Calculated properties

r²SCAN+SOC predicts that TaTi3Cu3 [P6mm] has a ΔH_f of -0.04 eV per atom. SG4 predicts that the Sc5Ir4Ga(110) surface [P4/mmm] (9.1 Å slab) has a vacuum work function of 3.94 eV. optB88-vdW gives the IrIn2O6(001) surface [Pnnm] (8.7 Å slab) (remark: doubtful: it includes the strain energy of another functional's geometry) a surface energy per unit area of 1.45 J m-2. r²SCAN+D3(BJ) gives neutral V_O (site 2 of 6) in MgZn2O3 [Pm] (simulation box of 24 atoms) a computed largest energy gap near the Fermi level of 2.199 eV and a computed energy of the lowest unoccupied state relative to the highest occupied state of 2.199 eV. Measurements on MgZn2O3 (alloy, P63mc) find a band gap of 3.99 eV (film, optical transmission). GGA-PBEsol predicts that the Y3Au2Ag3(10-10) surface [P-62m] (6.4 Å slab) has a density of states N(E) averaged over approximately E_F ± 0.2 eV of 0.720 states/eV per atom. rev-vdW-DF2 predicts that an isolated sheet of ZrSnSe4 [P2/c] (2-layer) has an ionisation energy of 6.14 eV. r²SCAN predicts that Ti2Al [Pnma] has a unit cell dimension a of 5.157 Å, a b-axis lattice constant of 4.549 Å, a unit cell dimension c of 8.453 Å, a density ρ of 4.111 g/cm^3, a mean nearest-neighbour distance of 2.777 Å and a shortest interatomic distance d_min of 2.776 Å. HSE gives CaPbSn2Te3S [C2/m] (remark: doubtful: it includes the strain energy of another functional's geometry) a ΔE_mix vs. Imma CaPbSn2Te4 and Imma CaPbSn2S4 of 61.16 meV atom⁻¹. r²SCAN gives the (11-20) surface of VMo2CrN4 [P-6m2] (5.5 Å film) a mean nearest-neighbour distance of 1.962 Å, a slab thickness between the outermost nuclei of 4.043 Å and a shortest interatomic distance d_min of 1.893 Å. r²SCAN predicts that Hf2Au2In [P42/mnm] has a unit cell dimension a of 7.547 Å, a unit cell dimension c of 6.981 Å, a density ρ of 14.46 g/cm^3, a mean nearest-neighbour distance of 2.810 Å and a shortest interatomic distance d_min of 2.760 Å. r²SCAN gives La2Pt3InGe4 [P-4m2] a unit cell dimension a of 4.373 Å and a unit cell dimension c of 10.60 Å. PET-OMAD-S (machine-learned potential) predicts that Ca2MgAu [P4/mmm] has a ΔH_f of -0.43 eV per atom. PBEsol+DMFT gives Ge_Si (next to 4 Ni) in VNiSi [P3m1] (1 in every 12 substituted) a largest persistent d-electron local moment in the paramagnet of 0.727 μ_B and a largest equal-time local magnetic moment of any d shell of 2.046 μ_B. BEEF-vdW gives the WNiSi(001) surface [Pnma] (6.9 Å slab) a vacuum work function of 4.62 eV. GGA-PBEsol predicts that YGa6 [P4/nbm] has a ΔH_f of -0.37 eV per atom. r²SCAN gives In_Ga in Zr2GaC [R3m] (1 in every 7 substituted) a density of states N(E) averaged over approximately E_F ± 0.4 eV of 0.366 states/eV per atom.